First-principles data

formula, symmetry, theory, result, lab value
alpha-sodium tetraborate, -, HSEsol, average volume per atom 11.2 Å³/atom, volume 10.13 Å³/atom (diffraction)
orthorhombic chromium(II) chloride (CrCl2), Pnnm, optB88-vdW, spin magnetic moment of Cr 3.32 Bohr magnetons, "ordered moment 3.68 μB (for Cr, 4.2 K)"
rock-salt sodium bromide, -, RPBE, enthalpy of formation -1.57 eV per atom, "formation enthalpy -361 kJ/mol (cubic, 298 K)"
KV4O10, Cmcm, PBE, enthalpy of formation -2.35 eV per atom, -